When a sheet of In3Se2S (Cm) (2 layers) is calculated with LDA (remark: doubtful), the ionization energy is 5.67 eV.

We ran PBEsol on the (010) facet of Nb2O5 (Pmmn) (19.3-Å-thick slab) and found that its surface energy is 0.72 J/m2.

When a film, in (001) orientation, of W2Re (~13 Å slab cut parallel to {110} of the cubic parent structure, with Nb occupying the outermost W sites) is calculated with PBEsol, the density of states at the Fermi level is 0.865 states/eV per atom.

When TaWS3Se (P3m1) is calculated with vdW-DF-cx (remark: doubtful), the density of states within about 0.4 eV of the Fermi level is 0.343 states/eV per atom.

When As substituting for Se (site 1 of 2) in 3R-MoSe2 (R3m) (under -0.75% of biaxial strain in the (0001) plane, 1 in 24) is calculated with PBE+D3(BJ), the calculated widest gap near the Fermi level is 0.621 eV and the calculated gap between filled and empty levels is 0.000 eV. Experiment gives MoSe2 (3-layer polytype, R3m) an optical gap of 1.4 eV (nanostructure, 2 layers, 4 K, photoluminescence).

When an atomically thin sheet of 2H-WSSe (P63mc) (2-layer) is calculated with rev-vdW-DF2 (remark: doubtful), the ionization energy is 4.60 eV.

When the (110) facet of zinc-blende HgTe (6.9-Å-thick slab) is calculated with PBE, the ionization energy is 4.76 eV. Experimentally, HgTe (F-43m) has an ionisation energy of 5.5 eV (photoelectric threshold).

When the (10-10) surface of Zn2SSe (P63mc) (16.8 Å film) is calculated with PBE0@PBE, the ionization energy is 6.62 eV.

When Co substituting for Ir in Ti2Ru2IrRhAl2 (I4mm) (1 in 4) is calculated with r²SCAN, the substitution energy is 1.41 eV.

We ran revPBE on the (110) facet of MnCoPdNi (Pmm2) (8.5-Å-thick slab) and found that its net magnetic moment is 1.63 μB/atom.

When a neutral molybdenum-site vacancy (V(Mo)) (site 2 of 2) in TiMo2TaS8 (Pmm2) (24 atoms/cell) is calculated with rev-vdW-DF2, the density of states within about 0.4 eV of the Fermi level is 0.541 states/eV per atom.

When Cd5Se2Te3 (Cm) is calculated with PBE, the calculated gap between filled and empty levels is 0.198 eV.

We ran PBEsol on CdHgTe2 (P-4m2) and found that its highest zone-centre vibration of the computed cell is 158.1 cm⁻¹ and its energy of mixing from HgTe and CdTe in the F-43m structure is 5.484 meV/atom.

We ran RPBE on the (010) facet of HfTiN (Cmmm) (11.2-Å-thick slab) and found that its density of states within about 0.2 eV of the Fermi level is 0.832 states/eV per atom.

We ran PBE on the (10-10) surface of wurtzite ZnO (P63mc) (11.2 Å film) and found that its electron affinity is 4.78 eV. Experimentally, it has an electron affinity of 4.6 eV (single crystal, (10-10) face, sputtered and annealed, extrapolated to time zero after annealing, ARUPS).

We ran PBEsol on the (110) facet of rutile TiO2 (16.2-Å-thick slab) and found that its calculated band gap is 1.64 eV. Measurements on bulk TiO2 (rutile, P42/mnm) find a band gap of 3.1 eV (nominal reported gap).

When T′-La2CuO4 is calculated with MACE-MPA-0 (machine-learned potential), the formation energy is -2.80 eV/atom.

When zinc incorporated on the cobalt sublattice (Zn(Co)) in Li2MnCoP2 (P-4m2) (1 in every 8 substituted) is calculated with PBE, the density of states within about 0.4 eV of the Fermi level is 0.475 states/eV per atom.

We ran PBEsol on CuZnSe2 (R3m) and found that its lattice constant a is 3.892 Å, its lattice constant c is 19.24 Å, its density is 5.661 g/cm³, its mean distance to the nearest neighbour is 2.380 Å and its shortest distance between two atoms is 2.362 Å.

When TaNbN2 (Imm2) is calculated with PET-OMat-S (machine-learned potential), the bulk modulus is 333 GPa.

When a neutral phosphorus-site vacancy (V(P)) (site 2 of 6) in TaNbP2 (Cm) (36 atoms/cell) is calculated with PBEsol, the density of states within about 0.4 eV of the Fermi level is 0.310 states/eV per atom.

We ran MACE-MPA-0 (machine-learned potential) on MnSTe (Pca21) and found that its formation energy is -0.31 eV/atom.

We ran PBEsol on zinc incorporated on the copper sublattice (Zn(Cu)) in Ni6CuAl (P4/mmm) (1 in every 4 substituted) and found that its density of states within about 0.4 eV of the Fermi level is 1.098 states/eV per atom, its spin polarisation near the Fermi level is -33.86 %, its net spin moment of the cell is 8.398 μB and its largest spin moment on one atom is 0.419 μB.

When the (100) facet of TaSiAs (P4/nmm) (10.4-Å-thick slab) is calculated with r²SCAN+rVV10, the density of states within about 0.2 eV of the Fermi level is 0.412 states/eV per atom.